According to r2SCAN meta-GGA, FH2In in P4/mmm has a volume of 15.1 Å^3/atom.
At the PET-MAD-S 1.6 (machine-learned potential) level, cubic Hf3N4 in I-43d (-1% biaxial strain in the (111) plane) shows a volume of 10.7 Å^3/atom. When unstrained Hf3N4 (I-43d) is measured, the volume is 10.75 Å³/atom (diffraction).
According to optB88-vdW, GeN2Sr in P4/nmm has a volume of 14.6 Å^3/atom.
According to r2SCAN meta-GGA, HgTe in P3221 (+2% biaxial strain in the (0001) plane) has a volume of 34.0 Å^3/atom. In the lab, unstrained HgTe (F-43m) shows a volume of 33.85 Å³/atom (diffraction).
According to PET-OMAD-S+D3(BJ) (machine-learned potential), HfSnGe4Si2O16 in C2/m has a volume of 9.6 Å^3/atom.
According to PET-OMAD-S (machine-learned potential), ZrTiSiGe in Pm has a volume of 16.4 Å^3/atom.
At the DFT (PBE) level, CdO3Zn2 in Cmc21 (+2% isotropic strain within the (001) plane) shows a volume of 14.0 Å^3/atom.
At the DFT (PBE) level, Si2SrTi in Pmc21 shows a volume of 22.6 Å^3/atom.
According to r2SCAN meta-GGA, AgF2Li in R-3m has a volume of 11.8 Å^3/atom.
According to Stillinger-Weber (force field), ordered Zn0.25Cd0.75S in P1 has a volume of 23.5 Å^3/atom.
According to GFN1-xTB (tight binding), CoNi2Si6 in P-3m1 has a volume of 14.4 Å^3/atom.
At the DFT (PBEsol) level, L12 CoPd3 (at p = 4 GPa) shows a volume of 13.4 Å^3/atom.
At the DFT (PBEsol) level, Ba2O6TiZr in Amm2 (+2% isotropic strain within the (001) plane) shows a volume of 14.3 Å^3/atom.
At the WC level, ordered In0.75Al0.25P in R3m shows a volume of 24.4 Å^3/atom.
According to PBE+U, BaCuGdTe3 in Cmcm has a volume of 32.2 Å^3/atom.
According to r2SCAN meta-GGA, Pb3GeSn2 in Cm has a volume of 36.2 Å^3/atom.
At the DFT (PBEsol) level, N3Nb2V in P-6m2 shows a volume of 9.9 Å^3/atom.
According to GFN1-xTB (tight binding), InGa2ScN4 in P-42m has a volume of 11.9 Å^3/atom.
At the DFT (PBE) level, Ge3Ni3PtSi in Pm (-1.6% uniaxial deformation along [001]) shows a volume of 14.1 Å^3/atom.
At the PET-MAD-S 1.6 (machine-learned potential) level, ordered TiSi0.5Ge0.5 in Pmmm (at p = 10 GPa) shows a volume of 14.1 Å^3/atom.
According to PET-OMAD-S (machine-learned potential), AgLiS2 in Pnnm (-0.75% uniaxial deformation along [001]) has a volume of 17.5 Å^3/atom.
According to PBE+D3(BJ), AlAsBiP in P3m1 has a volume of 26.9 Å^3/atom.
According to MACE-MPA-0 (machine-learned potential), Heusler AlRu2Ti has a volume of 14.3 Å^3/atom.
According to revPBE, AlAsInSb in R3m has a volume of 30.2 Å^3/atom.
At the DFT (PBE) level, Ge2Si3O10 in C2 (remark: doubtful: it relaxed to a cell whose proportions differ from the given one's by over 8%) shows a volume of 23.1 Å^3/atom.
According to r2SCAN meta-GGA, GeSiW in P3212 has a volume of 14.2 Å^3/atom.
According to rev-vdW-DF2, Zn3GeO4 in R3m has a volume of 12.6 Å^3/atom.
According to DFT (PBEsol), PbCdZrTe4 in R3m has a volume of 30.2 Å^3/atom.
At the DFT (PBE) level, CuSbSe2 in R3m shows a volume of 26.5 Å^3/atom.
According to DFT (PBEsol), cubic CsGeCl3 in Pm-3m has a volume of 28.2 Å^3/atom.
According to WC, hexagonal titanium diboride has a volume of 8.4 Å^3/atom. As measured, it has a volume of 8.55 Å³/atom (diffraction).
According to PBE+U, CrMn9O16V2 in C2/m has a volume of 12.0 Å^3/atom.